Simulation summary

1. Ge2SSe in Pmn21: r²SCAN+rVV10 lattice parameter a 3.705 angstrom, lattice constant b 10.74 angstrom, unit-cell parameter c 4.489 angstrom, density 4.763 g/cm³, mean nearest-neighbour distance 2.481 angstrom, minimum first-shell distance around S 2.425 angstrom
2. Ta-W-Co compound Ta2WCo5 in Pmmm, at 4 GPa: DFT (r2SCAN) lattice parameter a 3.602 angstrom, lattice constant b 3.632 angstrom, unit-cell parameter c 7.562 angstrom, density 14.10 g/cm³, mean nearest-neighbour distance 2.536 angstrom, minimum first-shell distance around Co 2.514 angstrom
3. rutile SnO2 in P42/mnm: hybrid DFT (HSE06) lattice parameter a 4.760 angstrom, unit-cell parameter c 3.193 angstrom, density 6.920 g/cm³, mean nearest-neighbour distance 2.060 angstrom, minimum first-shell distance around Sn 2.060 angstrom, longest Sn bond length in the first coordination shell 2.062 angstrom [lab value: a = 4.72, c = 3.16 Å (rutile type), density 6.95 g/cm³ (cassiterite, single crystal)]
4. magnesium zinc sulfide (MgZnS2) in P1, Cm order: hybrid DFT (HSE06) lattice parameter a 3.911 angstrom, lattice constant b 6.782 angstrom, unit-cell parameter c 6.794 angstrom, density 3.005 g/cm³, mean nearest-neighbour distance 2.375 angstrom
5. Co-Cu compound Co2Cu5 in R-3m: DFT-PBEsol lattice parameter a 2.493 angstrom, unit-cell parameter c 43.14 angstrom, density 9.344 g/cm³, mean nearest-neighbour distance 2.461 angstrom
6. strontium scandium ruthenium oxide (Sr2ScRuO6) in P4/mmm: DFT (r2SCAN) lattice parameter a 3.994 angstrom, unit-cell parameter c 8.020 angstrom, density 5.415 g/cm³, mean nearest-neighbour distance 2.115 angstrom
7. Pt-Zn-Al compound Pt2ZnAl2 in P-3m1, at 8 GPa: DFT (r2SCAN) lattice parameter a 4.134 angstrom, unit-cell parameter c 5.153 angstrom, density 11.10 g/cm³, mean nearest-neighbour distance 2.472 angstrom, mean Al-site bond distance (CN = 5) 2.561 angstrom
8. InGaAl10N10As2 in P1, +2% uniaxial strain along [100]: DFT (r2SCAN) lattice parameter a 6.302 angstrom, lattice constant b 6.572 angstrom, unit-cell parameter c 8.554 angstrom, density 4.090 g/cm³, mean nearest-neighbour distance 1.942 angstrom, minimum first-shell distance around In 2.184 angstrom
9. Ir-Rh-Ni compound Ir4Rh5Ni in P4/mmm, -1% uniaxial strain along [001]: DFT (r2SCAN) lattice parameter a 2.710 angstrom, unit-cell parameter c 18.55 angstrom, density 16.36 g/cm³, mean nearest-neighbour distance 2.652 angstrom, minimum first-shell distance around Ni 2.556 angstrom, longest Ni bond length in the first coordination shell 2.710 angstrom
10. C12O12Ru4S4 in I-43m, at 4.5 GPa: r²SCAN+rVV10 lattice parameter a 9.508 angstrom, density 3.356 g/cm³, mean nearest-neighbour distance 1.397 angstrom, relative volume change -13.50 %
11. lanthanum yttrium scandium oxide (La2YScO6) in P-6m2: hybrid DFT (HSE06) lattice parameter a 6.051 angstrom, unit-cell parameter c 6.152 angstrom, density 4.321 g/cm³, mean nearest-neighbour distance 2.261 angstrom
12. C3H9ClSi in P21/m, at 8 GPa: HSE06+D3 lattice parameter a 5.498 angstrom, lattice constant b 6.767 angstrom, unit-cell parameter c 5.905 angstrom, density 1.643 g/cm³, mean nearest-neighbour distance 1.207 angstrom, minimum first-shell distance around H 1.081 angstrom [lab value: C3H9ClSi (P21/m): a = 6.292, b = 7.735, c = 6.745 Å (single crystal, 157 K, single-crystal X-ray diffraction, on the paper's own axes)]
13. strontium palladium oxide (SrPd4O8) in R-3m: DFT (r2SCAN) lattice parameter a 6.200 angstrom, unit-cell parameter c 17.70 angstrom, density 5.420 g/cm³, mean nearest-neighbour distance 2.081 angstrom, minimum first-shell distance around Pd 2.026 angstrom, longest Pd bond length in the first coordination shell 2.142 angstrom
14. NiZn2O4 in Imma, -0.75% biaxial strain in the (010) plane: DFT (r2SCAN) lattice parameter a 5.717 angstrom, lattice constant b 5.832 angstrom, unit-cell parameter c 8.454 angstrom, density 5.973 g/cm³, mean nearest-neighbour distance 1.908 angstrom, minimum first-shell distance around Ni 1.864 angstrom
15. EuHCl in P4/nmm, -0.5% uniaxial strain along [110]: DFT-PBEsol lattice parameter a 3.904 angstrom, unit-cell parameter c 6.808 angstrom, density 6.031 g/cm³, mean nearest-neighbour distance 2.570 angstrom, minimum first-shell distance around Eu 2.387 angstrom, longest Eu bond length in the first coordination shell 2.387 angstrom [lab value: unstrained EuHCl (PbFCl type, P4/nmm): a = 4.074, c = 6.896 Å]
16. V-Cr-Pt compound VCrPt6 in P4/mmm, +0.75% biaxial strain in the (001) plane: DFT (r2SCAN) lattice parameter a 5.543 angstrom, unit-cell parameter c 3.873 angstrom, density 17.77 g/cm³, mean nearest-neighbour distance 2.744 angstrom, minimum first-shell distance around Cr 2.771 angstrom, longest Cr bond length in the first coordination shell 2.774 angstrom
17. BaScAuTe3 in Cmcm, -1.6% biaxial strain in the (001) plane: hybrid DFT (HSE06) lattice parameter a 4.318 angstrom, lattice constant b 14.61 angstrom, unit-cell parameter c 11.31 angstrom, density 7.095 g/cm³, mean nearest-neighbour distance 2.893 angstrom, minimum first-shell distance around Sc 2.965 angstrom
18. Ga2SiGeO6 in P31m, at 3 GPa: hybrid DFT (HSE06) lattice parameter a 4.882 angstrom, unit-cell parameter c 5.703 angstrom, density 4.742 g/cm³, mean nearest-neighbour distance 1.759 angstrom, minimum first-shell distance around O 1.639 angstrom, longest O bond length in the first coordination shell 1.935 angstrom
19. gold indium antimonide (Au4InSb3) in Cmmm, -0.75% biaxial strain in the (010) plane: DFT (r2SCAN) lattice parameter a 8.008 angstrom, lattice constant b 11.41 angstrom, unit-cell parameter c 3.993 angstrom, density 11.54 g/cm³, mean nearest-neighbour distance 2.827 angstrom, minimum first-shell distance around Au 2.826 angstrom
20. Fe-Rh-Al compound FeRh3Al2 in P4/mmm: DFT-PBEsol lattice parameter a 2.955 angstrom, unit-cell parameter c 8.976 angstrom, density 8.869 g/cm³, mean nearest-neighbour distance 2.558 angstrom, minimum first-shell distance around Al 2.546 angstrom, longest Al bond length in the first coordination shell 2.579 angstrom
21. PbAg2GeO4 in I222: DFT (r2SCAN) lattice parameter a 5.946 angstrom, lattice constant b 6.036 angstrom, unit-cell parameter c 6.614 angstrom, density 7.830 g/cm³, mean nearest-neighbour distance 2.008 angstrom
22. tin zirconium oxide (SnZrO3) in P4mm: DFT (r2SCAN) lattice parameter a 4.081 angstrom, unit-cell parameter c 4.347 angstrom, density 5.916 g/cm³, mean nearest-neighbour distance 2.097 angstrom, minimum first-shell distance around Sn 2.428 angstrom, longest Sn bond length in the first coordination shell 2.428 angstrom
23. CuAg3Cd2Ge2S2Te6 in P1, at 4 GPa: hybrid DFT (HSE06) lattice parameter a 7.279 angstrom, lattice constant b 7.340 angstrom, unit-cell parameter c 8.423 angstrom, density 6.156 g/cm³, mean nearest-neighbour distance 2.441 angstrom, minimum first-shell distance around Cd 2.590 angstrom
24. La2AlSi in Amm2, -1.5% biaxial strain in the (010) plane: DFT (r2SCAN) lattice parameter a 6.848 angstrom, lattice constant b 4.705 angstrom, unit-cell parameter c 13.38 angstrom, density 5.127 g/cm³, mean nearest-neighbour distance 2.873 angstrom, minimum first-shell distance around Al 2.602 angstrom
25. Fe-Ir compound Fe3Ir5 in P2/m: DFT-PBEsol lattice parameter a 5.258 angstrom, lattice constant b 3.748 angstrom, unit-cell parameter c 5.259 angstrom, density 18.09 g/cm³, mean nearest-neighbour distance 2.593 angstrom, cell angle beta (conventional cell) 91.83 deg
26. Ga5AsSb4 in I-4: hybrid DFT (HSE06) lattice parameter a 9.553 angstrom, unit-cell parameter c 6.044 angstrom, density 5.482 g/cm³, mean nearest-neighbour distance 2.564 angstrom, minimum first-shell distance around Ga 2.485 angstrom, longest Ga bond length in the first coordination shell 2.660 angstrom
27. Pb5SnS5Te in P3m1, -1% biaxial strain in the (0001) plane: r²SCAN+rVV10 lattice parameter a 4.094 angstrom, unit-cell parameter c 23.12 angstrom, density 7.140 g/cm³, mean nearest-neighbour distance 2.856 angstrom, minimum first-shell distance around Sn 2.998 angstrom, longest Sn bond length in the first coordination shell 3.179 angstrom
28. Ni-Pd-In compound NiPdIn2 in Pmmm, Pmmm order: DFT (r2SCAN) lattice parameter a 3.205 angstrom, lattice constant b 4.530 angstrom, unit-cell parameter c 13.50 angstrom, density 10.04 g/cm³, mean nearest-neighbour distance 2.715 angstrom
29. C26H8Br2F14N2O4 in P-1, at 2 GPa: HSE06+D3 (remark: doubtful: two programs disagree under rVV10) lattice parameter a 5.176 angstrom, lattice constant b 10.62 angstrom, unit-cell parameter c 10.89 angstrom, relative volume change -10.64 %
30. calcium niobium tin germanide (Ca2Nb2SnGe) in Cmcm, +0.5% uniaxial strain along [010]: DFT (r2SCAN) lattice parameter a 5.829 angstrom, lattice constant b 16.69 angstrom, unit-cell parameter c 5.822 angstrom, density 5.363 g/cm³, mean nearest-neighbour distance 2.902 angstrom, minimum first-shell distance around Sn 2.930 angstrom
31. Ir4Zn3Si in I4/mmm: DFT (r2SCAN) lattice parameter a 4.205 angstrom, unit-cell parameter c 12.01 angstrom, density 15.54 g/cm³, mean nearest-neighbour distance 2.561 angstrom
32. cesium lead indium chloride (CsPbInCl6) in P312, +1.5% biaxial strain in the (0001) plane: hybrid DFT (HSE06) lattice parameter a 7.320 angstrom, unit-cell parameter c 7.364 angstrom, density 3.244 g/cm³, mean nearest-neighbour distance 2.696 angstrom, minimum first-shell distance around Cl 2.543 angstrom, longest Cl bond length in the first coordination shell 2.543 angstrom